Computed values

Q: What does HSE06 give for o-Fe7C3 (Pnma) (remark: it relaxed far from the starting structure)?
A: The local spin moment on Fe is 2.95 μ_B.

Measurements on Pb4Ga4GeS12 (P-421c) find a band gap of 2.35 eV (optical spectrum).
Q: What does HSE06+D3 give for Pb4Ga4GeS12 (P-421c)?
A: The calculated minimum direct band gap is 3.05 eV.

Task: estimate the r2SCAN+D3 result for wurtzite CdSe (remark: without LO-TO splitting).
Answer: highest-frequency Γ mode without LO–TO splitting 189 cm⁻¹

As measured, Cu12Sb4S13 (I-43m) has a = 10.327 Å (tetrahedrite).
Task: estimate the LDA result for Cu12Sb4S13 tetrahedrite.
Answer: lattice parameter along the a axis 10.065 angstrom

Experiment gives YTaO4 (C2/c) a band gap of 5.0 eV (transmittance).
Q: What does G0W0@r2SCAN give for M'-type YTaO4 (structure from r2SCAN relaxation)?
A: The calculated minimum direct band gap is 6.76 eV.

Q: What does rev-vdW-DF2 give for Ba2B10O17 (P-1)?
A: The lattice parameter along the a axis is 6.734 angstrom, the unit cell dimension b is 9.851 angstrom, the lattice constant c is 10.033 angstrom, the unit-cell parameter α is 76.97 °, the lattice angle β is 83.17 ° and the lattice angle γ is 73.45 °.

In the lab, NiP2 (C2/c) shows an optical gap of 0.73 eV (300 K, direct).
Task: estimate the PBE result for monoclinic NiP2 (C2/c).
Answer: calculated band-gap energy 0.3 eV

Q: What does r2SCAN+D4 give for GdIn3 (Pm-3m)?
A: The local spin moment on Gd is 7.22 μ_B.

Measurements on YF3 (Pnma) find a volume of 11.95 Å³/atom (diffraction).
Q: What does r²SCAN give for orthorhombic YF3 (Pnma)?
A: The volume per atom is 12 Å³/atom.

In the lab, NaVO3 (Cc) shows a volume of 13.74 Å³/atom (diffraction).
Q: What does HSEsol give for α-NaVO3?
A: The volume per atom is 14 Å³/atom.

In experiments on BeAl2O4 (Pnma), the static permittivity is 8.93 (chrysoberyl).
Q: What does HSE06 give for chrysoberyl (BeAl2O4)?
A: The static dielectric constant κ is 9.

Measurements on HgSb4S8 (C2/c) find a volume of 24.23 Å³/atom (diffraction).
Q: What does BEEF-vdW give for livingstonite HgSb4S8?
A: The volume per atom is 28 Å³/atom.

Q: What does HSE06 give for CuSiO3·H2O dioptase?
A: The G_iso is 45.1 GPa, the aggregate Young's modulus is 117 GPa, the effective isotropic Poisson ratio is 0.301, the elastic tensor component C11 is 159 GPa, the elastic tensor component C12 is 72.0 GPa and the elastic tensor component C13 is 61.5 GPa.

In the lab, KZnF3 (Pm-3m) shows a bulk modulus of 80 GPa (adiabatic).
Task: estimate the LDA result for perovskite KZnF3.
Answer: compression modulus 96 GPa

Q: What does MS2 give for MnWO4 (P2/c)?
A: The elastic tensor component C33 is 270 GPa, the elastic tensor component C44 is 67.4 GPa and the elastic tensor component C66 is 41.1 GPa.

As measured, Ba2MgWO6 (Fm-3m) has a = 8.112 Å (single crystal, 300 K, single-crystal X-ray diffraction).
Q: What does HSE06+D3 give for double perovskite Ba2MgWO6 (Fm-3m)?
A: The lattice parameter along the a axis is 8.019 angstrom.

Experiment gives BiTeI (P3m1) an electronic permittivity of 19 (in the basal plane).
Task: estimate the HSE06+D3 result for BiTeI (P3m1).
Answer: high-frequency relative permittivity 11.8

Q: What does RPBE give for MnSiO3 (P2_1/c)?
A: The calculated band-gap energy is 2.5 eV.

Measurements on KNbO3 (orthorhombic perovskite, Amm2) find a formation enthalpy of -1336 kJ/mol (powder, 298 K, oxide melt solution calorimetry with thermochemical cycle).
Q: What does RPBE give for cubic KNbO3?
A: The enthalpy of formation is -2.3 eV atom⁻¹.

Q: What does r2SCANh give for η-TiNi3 (P6_3/mmc)?
A: The elastic tensor component C33 is 412 GPa, the elastic tensor component C44 is 95.9 GPa and the elastic tensor component C66 is 117 GPa.

Task: estimate the optB86b-vdW result for Mn3Ta2O8 (I4_1/a).
Answer: enthalpy of formation -2.3 eV atom⁻¹

Task: estimate the RPBE result for Ce15B8N25 (R-3c).
Answer: magnetic moment 0.1 μB/atom

Task: estimate the vdW-DF3-opt2 result for double perovskite Cs2NaFeCl6 (Fm-3m) (remark: in its own antiferromagnetic order).
Answer: magnetic moment 0.0 μB/atom

Experiment gives ErPdBi (F-43m) a Young's modulus of 110 GPa (half-Heusler, polycrystal, PEM).
Task: estimate the optB86b-vdW result for half-Heusler ErPdBi.
Answer: G_iso 39.9 GPa, aggregate Young's modulus 104 GPa, effective isotropic Poisson ratio 0.304, elastic tensor component C11 138 GPa, elastic tensor component C12 63.8 GPa and elastic tensor component C13 63.8 GPa

Experimentally, BaSnS2 (P21/c) has a band gap of 2.4 eV (monoclinic).
Task: estimate the LC-ωPBE result for BaSnS2 (P2_1/c) (geometry optimized at the r²SCAN+rVV10 level).
Answer: calculated minimum direct band gap 6.87 eV

Q: What does G0W0@r2SCAN give for 1T-ZrS2 (geometry optimized at the r²SCAN+rVV10 level)?
A: The calculated minimum direct band gap is 2.61 eV.

In experiments on CsF (Fm-3m), the electronic permittivity is 2.16 (293 K).
Q: What does revPBE+D3 give for rock-salt CsF (Fm-3m)?
A: The high-frequency relative permittivity is 2.25.

Task: estimate the HSE06+D3 result for KOH (P2_1/c).
Answer: calculated minimum direct band gap 5.84 eV

Q: What does PBE0 give for B1 MgS?
A: The G_iso is 56.0 GPa, the aggregate Young's modulus is 136 GPa, the effective isotropic Poisson ratio is 0.215, the elastic tensor component C11 is 150 GPa, the elastic tensor component C12 is 44.6 GPa and the elastic tensor component C13 is 44.6 GPa.

Task: estimate the HSE06 result for lacunar spinel AlV4S8 (F-43m).
Answer: magnetic moment 0.5 μB/atom

Q: What does PBE give for post-perovskite CaPtO3?
A: The enthalpy of formation is -1.6 eV atom⁻¹.

Experimentally, Mg3(PO4)2 (P21/c) has a formation enthalpy of -3780 kJ/mol (powder, 298 K, tabulated thermochemical value).
Q: What does optB86b-vdW give for farringtonite Mg3(PO4)2?
A: The enthalpy of formation is -2.8 eV atom⁻¹.